Computed values

compound; symmetry; case; measured; method; remark; result
Nb2CrFe; P4/mmm; -; -; DFT (PBE); -; V/N 14.6 Å³/atom
FeCo2Pt; P2/m; -; -; DFT-LDA; -; V/N 11.7 Å³/atom
GeZnO2; Pmma; -; -; DFT-LDA; doubtful: it includes the strain energy of another functional's geometry; heat of formation -1.14 eV atom⁻¹
B2 PdLi; -; -1% (001) biaxial strain; unstrained PdLi (Pm-3m): volume = 13.31 Å³/atom (diffraction); PET-OMAD-S (machine-learned potential); -; V/N 12.6 Å³/atom
HfSnS4; Cmmm; +2% biaxial strain in the (001) plane; -; DFT (PBE); -; V/N 24.0 Å³/atom
TiWN2; P-6m2; +1% (0001) biaxial strain; -; rev-vdW-DF2; doubtful: the average over energy may be far from the value at the Fermi level itself, and can even change the other way; D(E) averaged from about 0.2 eV below to about 0.2 eV above EF 0.479 states/eV per atom
HfTi3CN; Amm2; ε = -3% along [100], all other strain components zero; -; DFT (PBEsol); -; "D(E) averaged from about 0.2 eV below to about 0.2 eV above EF 0.562 states/eV per atom; strain-induced change in total energy 16.62 meV/atom; uniaxial stress (tension positive) -13.47 GPa"
Sc2SeTe2; R3m; -; -; PET-OMAD-S+D3(BJ) (machine-learned potential); -; incompressibility 43 GPa
SnGeS4; -; 2D sheet, uniaxially strained in-plane by -1%, normal to a shortest lattice vector; -; HSEsol; -; theoretical VBM–CBM gap 1.70 eV
NbZr2O6; Immm; -1.6% biaxial strain in the (001) plane; -; DFT (PBE); -; "a 3.539 Å; b 4.982 Å; lattice parameter c 10.97 Å; ρ 6.377 g/cm^3; mean nearest-neighbour distance 2.169 Å; minimum distance from O to its nearest neighbors 2.150 Å"
HfTi3O8; C2/m; -; -; r2SCAN meta-GGA; -; hole effective mass (harmonic mean over directions) 2.327 m_0
Mo4SSe4Te3; P3m1; +2% (0001) biaxial strain; -; PBE+D3(BJ); -; V/N 21.6 Å³/atom
Ni4GeSi3; Pm; -; -; DFT (PBE); -; heat of formation -0.45 eV atom⁻¹
HfHg2; Fd-3m; -; -; PET-OMat-S (machine-learned potential); without LO-TO splitting; highest phonon wavenumber at q = 0 (without LO–TO splitting) 207 cm⁻¹
Mg2TiGeO6; R3; +3.6% (0001) biaxial strain; -; MACE-MPA-0+D3(BJ) (machine-learned potential); -; V/N 10.6 Å³/atom
GaAlP2; P-4m2; +1% biaxial strain in the (001) plane; -; r2SCAN meta-GGA; -; V/N 20.6 Å³/atom
zincblende SiGe; F-43m; -; Si0.5Ge0.5 (diamond-type random alloy, Fd-3m): highest zone-centre phonon = 490 cm⁻¹ (film, 300 K, Raman scattering); DFT-LDA; without LO-TO splitting; highest phonon wavenumber at q = 0 (without LO–TO splitting) 412 cm⁻¹
Al4P2AsSb; R3m; -; -; PW91; doubtful: it includes the strain energy of another functional's geometry; heat of formation -0.47 eV atom⁻¹
TaReSe4; P-6m2; -; -; PBE+D3(BJ); -; V/N 20.3 Å³/atom
W2MoGe3Si3; Cm; [001] axis strained uniaxially by -1.5%; -; DFT (PBEsol); -; "longest W bond length in the first coordination shell 2.713 Å; mean strain normal to the load axis 0.227 %"
PbZn5SeTe5; P3m1; -; -; PET-MAD-S 1.6 (machine-learned potential); -; heat of formation -0.55 eV atom⁻¹
CuGaSSe; -; 2D sheet; -; DFT (PBE); -; theoretical VBM–CBM gap 0.00 eV
CdZrNi2In; Cmmm; -; -; RPBE; -; D(E) averaged from about 0.2 eV below to about 0.2 eV above EF 0.599 states/eV per atom
Ta2V3CN4; Amm2; -; -; revPBE; doubtful: it includes the strain energy of another functional's geometry; heat of formation -0.76 eV atom⁻¹
C2Ge5Si5; Pm; -; -; GFN1-xTB (tight binding); doubtful: it relaxed to a cell whose proportions differ from the given one's by over 8%; incompressibility 84 GPa
InWO2; R-3m; -; -; r2SCAN meta-GGA; -; theoretical VBM–CBM gap 0.00 eV
CuS; P42/mmc; at a pressure of 5 GPa; -; r2SCAN meta-GGA; -; "D(E) averaged from about 0.2 eV below to about 0.2 eV above EF 0.375 states/eV per atom; ⟨vF⟩ 6.446 10⁵ m/s"
PbZrO3; P4mm; fixed PbTiO3 cell; -; DFT (PBEsol); -; "mean nearest-neighbour distance 2.063 Å; avg. NN distance at the Zr site (5 neighbors) 1.980 Å"
Ti2CN; P4/mmm; -; -; GFN1-xTB (tight binding); -; lowest Γ-point phonon frequency excluding acoustic modes (imaginary reported as negative) 228.6 cm⁻¹
LaZnSbS; P4/nmm; -4.5% biaxial strain in the (100) plane, other dimensions held; -; DFT (PBE); -; "D(E) averaged from about 0.2 eV below to about 0.2 eV above EF 0.130 states/eV per atom; strain-induced change in total energy 29.96 meV/atom; average in-plane stress (σxx + σyy)/2 (tensile > 0) -4.650 GPa"
cubic perovskite LiTaO3; -; -; LiTaO3 (R3c): smallest direct gap = 4.9 eV (298 K); AM05; -; theoretical direct band gap 3.083 eV
1T-ZrTe2; P-3m1; -; formation enthalpy = -294.1 kJ/mol (powder, 298.15 K, fluorine combustion calorimetry); rVV10; -; heat of formation -0.84 eV atom⁻¹